Computed values

DFT (PBEsol) run on Sb2Sc3Se (Immm) finished: V/N = 23 Å³/atom
r2SCAN+rVV10 run on 2H-tungsten diselenide finished: V/N = 21 Å³/atom [measured: volume 20.15 Å³/atom (diffraction)]
DFT (r2SCAN) run on Pd3Zn (Fm-3m) finished: V/N = 15 Å³/atom
DFT (r2SCAN) run on PTa2 (Pnma) finished: V/N = 16 Å³/atom
r2SCAN+rVV10 run on CoTe4Ti2 (C2/m) finished: V/N = 22 Å³/atom
r2SCAN+D4 run on alpha-CO (P213), -2.4% uniaxial strain along [001] finished: V/N = 20 Å³/atom
mBEEF run on AuNiPd2Sn4 (P-3m1) finished: V/N = 20 Å³/atom
PET-OMat-S (machine-learned potential) run on VRh (P4/mmm), +1% uniaxial strain along [100] finished: V/N = 14 Å³/atom [measured: unstrained VRh (P4/mmm): volume 13.58 Å³/atom (diffraction)]
DFT (r2SCAN) run on In2B2As3P (Fmm2) finished: V/N = 20 Å³/atom
PET-OMAD-S (machine-learned potential) run on In3GaAl6As6Sb4 (C2), -1% uniaxial strain along [100] finished: V/N = 27 Å³/atom
DFT (r2SCAN) run on W4Mo3 (I4/mmm), -1% uniaxial strain along [110] finished: V/N = 16 Å³/atom
PET-OMat-S (machine-learned potential) run on Ag2CuFeO8P2 (P-4) (remark: doubtful: it relaxed to a cell whose proportions differ from the given one's by over 8%) finished: V/N = 14 Å³/atom
hybrid DFT (HSE06) run on Ta2V3W (R-3m), +2% biaxial strain parallel to (11-20) finished: V/N = 16 Å³/atom
PET-OMat-S (machine-learned potential) run on CoZnZr2 (P4/mmm) (remark: not the ground state) finished: V/N = 17 Å³/atom
DFT (PBEsol) run on CaSi2 (I41/amd) finished: V/N = 20 Å³/atom [measured: CaSi2 (P-3m1): volume 22.25 Å³/atom (diffraction)]
DFT (PBEsol) run on Nb5Ru (P4/mmm), +1% biaxial strain parallel to (001) finished: V/N = 17 Å³/atom